First-principles data

[HSE06 hybrid DFT] CaSnO2 (space group Pmmn, no. 59): calculated E_gap = 1.10 eV
[r2SCAN meta-GGA] ε-NbN (space group P63/mmc): B0 = 279 GPa [experimental value: NbN (hexagonal epsilon-NbN, P63/mmc): bulk modulus = 373.3 GPa (ceramic, 300 K, ultrasonic interferometry)]
[the study of doping limits (r²SCAN, against HSE06's band edges)] Sm2(CN2)3 (space group C2/m, no. 12): n-type dopability limit below the conduction-band minimum (CBM) = -0.40 eV, VBM-referenced Fermi energy at the hole-doping limit = 1.25 eV, larger of the doping-limit offsets EC − E_lim(n) and E_lim(p) − EV = 1.25 eV
[r2SCAN meta-GGA] monoclinic wolframite ScNbO4, (010) face: ionization energy = 7.34 eV
[r²SCAN+rVV10] AgCd2GaTe4 (space group I-42m, no. 121): area fraction of {001} facets in the Wulff shape = 3.8 %
[r²SCAN+rVV10] Ba2MgCl6 (space group P2_1/c, no. 14): modulus of rigidity = 12 GPa, modulus of elasticity in tension = 33 GPa
[r2SCAN meta-GGA] Ti3AlC4 (space group Pm-3m, no. 221), temperature: 1500, phases: crystal: AIMD crystal volume at 1500 K = 10.52 Å^3/atom
[HSE06 hybrid DFT] LaPO4 (space group P21/c): calculated minimum direct band gap = 7.61 eV [experimental value: optical gap = 8.0 eV (host exciton creation energy near 10 K)]
[DFT (PBEsol)] Sn3Te2Se (space group P-3m1): area-averaged γ of the equilibrium crystal shape (ECS) = 0.27 J m-2, flatness of the equilibrium crystal shape = 1.02, equilibrium crystal shape (ECS) elongation = 1, particle sphericity from the Wulff construction = 0.87, formation energy E_f of 5 nm NPs = -0.258 eV atom⁻¹
[r²SCAN, of the electrons alone, at long wavelengths] Ti3SnO8 (space group Cmmm): optical anisotropy Δn = 0.227, optical index n = 2.468
[r²SCAN+rVV10] 8H-ZnS (space group P63mc): formation energy per atom = -0.97 eV atom⁻¹ [experimental value: ZnS (phase not stated): formation enthalpy = -206 kJ/mol (298 K)]
[r²SCAN+rVV10] Pb3Si (space group P-4m2), (111) surface: surface energy = 0.30 J m-2
[r²SCAN+rVV10] Sc4As3Te (space group Cmmm, no. 65), (201) face: electron work function = 3.76 eV
[r2SCAN meta-GGA] Hf2Rh3Cd (space group P-3m1, no. 164), (0001) face: electron work function = 4.28 eV
[r2SCAN meta-GGA] HfNbB3 (space group Cmcm, no. 63), (131) face: surface energy = 3.05 J m-2
[r2SCAN meta-GGA] AgPd3S4 (space group P4_2/m, no. 84): atomic volume = 18.3 Å^3/atom